When TiZrO₄(100) surface (I4̄m2) (t_film = 5.8 Å) is calculated with DFT-HSE06, the ionization potential is 7.67 eV. When carbon replacing boron (C_B) in AlMoB MAB phase (substitution level 1/10) is calculated with DFT (LDA), the density of states within about 0.4 eV of the Fermi level is 0.243 states/eV per atom. We ran DFT-PBEsol on Mo₂W (Fmmm) and found that its volume is 15.5 Å³ per atom. When CdAg₂Li (P4/mmm) is calculated with PET-MAD-S 1.6 (machine-learned potential) (remark: without LO-TO splitting), the top optical phonon is 338 cm⁻¹. When a two-dimensional (2D) nanosheet of HfSSe (C2/m) (2L) is calculated with PBE+D3(BJ), the hole mass (harmonic mean over directions) is 0.210 m_e. We ran DFT-PBEsol on Mo₂WNbTa₂(010) surface (Cmm2) (t_film = 9.2 Å) (remark: doubtful) and found that its density of states within about 0.2 eV of the Fermi level is 0.846 states/eV per atom. When InGa₃N₄(010) surface (Cm) (t_film = 8.3 Å) is calculated with HSE06@PBE, the computed band gap is 2.10 eV. In experiments on In0.25Ga0.75N (alloy, wurtzite, P63mc), the band gap is 2.71 eV (film, spectroscopic ellipsometry). When TiZrHfN₃(010) surface (Imm2) (t_film = 4.4 Å) is calculated with DFT-PBEsol, the surface energy is 1.62 J/m². When indium replacing tin (In_Sn) in ZnSnSeTe (R3m) (substitution level 1/7) is calculated with DFT-r2SCAN, the density of states within about 0.4 eV of the Fermi level is 0.214 states/eV per atom. When SbNbS4 (P3m1) is calculated with DFT (LDA), the density of states within about 0.4 eV of the Fermi level is 0.529 states/eV per atom. We ran DFT-PBEsol on a neutral gallium vacancy defect (Vac_Ga) (site 1 of 2) in AlGa₂InO₆ (R3) (40-atom host supercell) and found that its mean outward shift of the defect site's first shell of neighbours is 0.171 Å and its largest shift of a host atom is 0.420 Å. When GaAgSbCl(112̄0) surface (R3m) (t_film = 6.5 Å) is calculated with HSE06+D3(BJ), the electron affinity is 3.94 eV. We ran HSE06@PBE on tetragonal TaNaO₃ and found that its computed band gap is 4.06 eV. Measurements on TaNaO3 (perovskite, Pnma) find a band gap of 4.0 eV (approximate). We ran DFT-PBE on a (110)-cut slab of In (thickness ≈ 13 Å) and found that its density of states within about 0.2 eV of the Fermi level is 0.564 states/eV per atom. When a two-dimensional (2D) nanosheet of CuI (P3m1) (3L) is calculated with PBE+D3(BJ), the mean distance to the nearest neighbour is 2.607 Å, the height between the outermost atoms is 18.16 Å and the mean spacing of the layers is 7.135 Å. We ran DFT-PBE on NbTa₂TiC₄ (P2/m) and found that its bulk modulus is 298 GPa.